{"compound": "WMoS3Se", "space_group": "P3m1", "method": "DFT (LDA)", "calculated smallest direct gap [eV]": 1.576}
{"compound": "LaCuOSe", "space_group": "P4/nmm", "method": "PBE0", "calculated smallest direct gap [eV]": 3.217, "observed": "band gap 2.8 eV (powder, diffuse reflectance absorption edge)"}